V6Mo3Al2Zn (Immm) by DFT-r2SCAN → volume 14.1 Å³/atom
GaAl5N5Sb (R3) by DFT-r2SCAN → volume 12.8 Å³/atom
Hf3Fe2Ni (P4/mmm) by WC → volume 15.0 Å³/atom
Hf2NbGa (P4/mmm) by PET-OMAD-S (machine-learned potential) → volume 18.7 Å³/atom
Au3SnSb2 (I4/mmm) by SG4 → volume 22.4 Å³/atom
RbLiZnO2 (I-4m2) by PBEsol+D3 → volume 13.5 Å³/atom
Al4PAs2Sb (I-4) by DFT-HSE06 → volume 23.7 Å³/atom
MgZn4Se3Te2 (R3m) by DFT-r2SCAN → volume 25.8 Å³/atom
CsNO2 (Cm) by DFT-PBEsol → volume 23.8 Å³/atom
AgZnVO4 (I-4), -0.8% biaxial strain in the (100) plane by DFT-r2SCAN → volume 15.2 Å³/atom
Al4BP5 (R3m) by SevenNet-0 (machine-learned potential) → volume 18.9 Å³/atom
HfZr2Se3S3 (P1) by r2SCAN+D3(BJ) → volume 24.1 Å³/atom
HfSnSe2Te2 (P-3m1) by r2SCAN+D3(BJ) → volume 28.3 Å³/atom
InAlS3 (R32) by DFT-r2SCAN → volume 19.7 Å³/atom
GaB2AlN3As (Pm) by DFT (LDA) → volume 10.1 Å³/atom
BaAl2Se2Te2 (Cccm), +2% uniaxial strain along [100] by DFT-PBEsol → volume 31.6 Å³/atom
ScNi4Cu (F-43m), at 4 GPa by mBEEF → volume 12.0 Å³/atom
LaPdSi (P-6m2), +2.4% uniaxial strain along [1-100] by r2SCAN-L → volume 22.6 Å³/atom
RbCdCl3 (P63/mmc) by DFT-r2SCAN → volume 29.2 Å³/atom; vs expt.: RbCdCl3 (Pnma): volume 26.90 Å³/atom (diffraction)
Ru2Si (Fm-3m), at 12 GPa by optB88-vdW → volume 14.2 Å³/atom
Ga4Al3NAs6 (R3m) by DFT-r2SCAN → volume 21.0 Å³/atom
AgAlSe2 (P-4m2) by MACE-MPA-0 (machine-learned potential) → volume 25.3 Å³/atom; vs expt.: AgAlSe2 (I-42d): volume 23.83 Å³/atom (diffraction)
B5N4As (Imm2) by PET-OMat-S (machine-learned potential) → volume 7.2 Å³/atom
SrPdFeGe2 (F222) by DFT-HSE06 (remark: doubtful: the cell isn't fully relaxed) → volume 19.8 Å³/atom